Simulation summary

Na3AsS4 [Pmn2_1, #31], keeping the Ag3AsS4 lattice | DFT (PBEsol) (remark: without LO-TO splitting) | highest phonon wavenumber at q = 0 (without LO–TO splitting) 432 cm-1
CeIrPt [Imma, #74] | SevenNet-l3i5 (machine-learned potential) (remark: without LO-TO splitting) | highest phonon wavenumber at q = 0 (without LO–TO splitting) 205 cm-1
SrIrGe2 [R-3m, #166] | MACE-MPA-0 (machine-learned potential) (remark: without LO-TO splitting) | highest phonon wavenumber at q = 0 (without LO–TO splitting) 170 cm-1
NaIr2 [Fd-3m, #227] | HSE06 hybrid DFT (remark: without LO-TO splitting) | highest phonon wavenumber at q = 0 (without LO–TO splitting) 252 cm-1
Ca2Y2AgAuTe6 [Amm2], +2% biaxial strain in the (001) plane, other dimensions held | r2SCAN meta-GGA (remark: without LO-TO splitting) | highest phonon wavenumber at q = 0 (without LO–TO splitting) 173 cm-1
Hg3ZnSeTe3 [Pmm2, #25], (001)-plane biaxial strain: +2.4% | DFT (PBEsol) (remark: without LO-TO splitting) | highest phonon wavenumber at q = 0 (without LO–TO splitting) 177 cm-1
zinc-blende ZnO, -2.4% strain along [110], no Poisson relaxation | Tersoff (force field) (remark: without LO-TO splitting) | highest phonon wavenumber at q = 0 (without LO–TO splitting) 685 cm-1 [expt.: ZnO (P63mc): highest zone-centre phonon = 552 cm⁻¹ (the silent B1 mode, at 10 K, by inelastic neutron scattering, on a single crystal)]
D022 TaNi3, -3.6% biaxial strain in (001), no Poisson relaxation | r2SCAN meta-GGA (remark: without LO-TO splitting) | highest phonon wavenumber at q = 0 (without LO–TO splitting) 301 cm-1
MnAlGe [I4mm, #107], keeping the MnAlSi lattice | HSE06 hybrid DFT (remark: without LO-TO splitting) | highest phonon wavenumber at q = 0 (without LO–TO splitting) 459 cm-1
Al7In [Fm-3m, #225] | r2SCAN meta-GGA (remark: without LO-TO splitting) | highest phonon wavenumber at q = 0 (without LO–TO splitting) 304 cm-1
CdHg4STe4 [Imm2, #44] | PET-OMat-S (machine-learned potential) (remark: without LO-TO splitting) | highest phonon wavenumber at q = 0 (without LO–TO splitting) 208 cm-1
Sr2HfO4 [Pbam] | DFT (PBEsol) (remark: without LO-TO splitting) | highest phonon wavenumber at q = 0 (without LO–TO splitting) 631 cm-1
BeZnPbTe3 [Cc, #9] | DFT (PBEsol) (remark: without LO-TO splitting) | highest phonon wavenumber at q = 0 (without LO–TO splitting) 456 cm-1
InGa3P2As2 [P3m1], at 4 GPa | r2SCAN meta-GGA (remark: without LO-TO splitting) | highest phonon wavenumber at q = 0 (without LO–TO splitting) 393 cm-1
HfPtS4 [P-3m1], +1% biaxial strain in the (0001) plane | r2SCAN+D3(BJ) (remark: without LO-TO splitting) | highest phonon wavenumber at q = 0 (without LO–TO splitting) 338 cm-1
RuPdZn2 [Fm-3m, #225] | HSE06 hybrid DFT (remark: without LO-TO splitting) | highest phonon wavenumber at q = 0 (without LO–TO splitting) 219 cm-1
NiZrF6 [Fm-3m, #225], (001)-plane biaxial strain: -0.75% | DFT (PBEsol) (remark: without LO-TO splitting) | highest phonon wavenumber at q = 0 (without LO–TO splitting) 671 cm-1
In3GaP3As [Amm2], +1% biaxial strain in the (001) plane | r2SCAN meta-GGA (remark: without LO-TO splitting) | highest phonon wavenumber at q = 0 (without LO–TO splitting) 333 cm-1
Ca2SnO4 [Pbam, #55], under 9 GPa pressure | r2SCAN meta-GGA (remark: without LO-TO splitting) | highest phonon wavenumber at q = 0 (without LO–TO splitting) 657 cm-1
TiPd3Au2 [Cmmm, #65] | HSE12 (remark: without LO-TO splitting) | highest phonon wavenumber at q = 0 (without LO–TO splitting) 221 cm-1
CuAu-type NbIr, (110)-plane biaxial strain: +1.6% | N12 (remark: without LO-TO splitting) | highest phonon wavenumber at q = 0 (without LO–TO splitting) 195 cm-1
Sc2BiSbO8 [Immm, #71] | r2SCAN meta-GGA (remark: without LO-TO splitting) | highest phonon wavenumber at q = 0 (without LO–TO splitting) 735 cm-1
V3Mo2 [R-3m, #166], uniaxial [0001] strain of -1.5% | PET-OMat-S (machine-learned potential) (remark: without LO-TO splitting) | highest phonon wavenumber at q = 0 (without LO–TO splitting) 262 cm-1
TaB [Cmcm, #63], +1.5% strain along [001], no Poisson relaxation | DFT (PBEsol) (remark: without LO-TO splitting) | highest phonon wavenumber at q = 0 (without LO–TO splitting) 581 cm-1